Computed values

At the r²SCAN level, C1 Ge3 Si3 Sn1(11-20) surface (R3m) (9.6 Å film) shows a calculated band gap of 0.0 eV.
At the HSE level, Ag1 Ga1 S1 Te1 (I212121) shows a calculated band gap of 1.6 eV.
At the LDA level, Ga1 Rh3(111) surface (Pm-3m) (8.8 Å film) shows a calculated band gap of 0.0 eV.
At the GGA-PBEsol level, the (100) surface of SrCaHgP2 (Cmc21) (8.5 Å film) shows a calculated band gap of 0.8 eV.
When Ag1 Cu1 S1 (room-temperature orthorhombic (beta), Cmc21) is measured, the band gap is 1.25 eV (powder, 300 K, diffuse reflectance). According to sX-LDA, Ag1 Cu1 S1 (Pnma) has a calculated band gap of 1.1 eV.
At the HISS+SOC level, As3 Bi1 Se6(010) surface (P21/m) (7.7 Å film) shows a calculated band gap of 1.1 eV.
At the HSE12 level, the (10-10) surface of Cs2KI3 (P-3m1) (13.6 Å film) shows a calculated band gap of 4.2 eV.
At the HSE level, Ag1 Ca1 S3 Y1(100) surface (P21/m) (7.3 Å film) shows a calculated band gap of 1.6 eV.